Cu2C2N3H2Cl2 (Imma): theory against experiment

Volume. Calculations give 13.16 Å³/atom with DFT-r2SCAN. Experiment gives 13.24 Å³/atom (293 K, diffraction).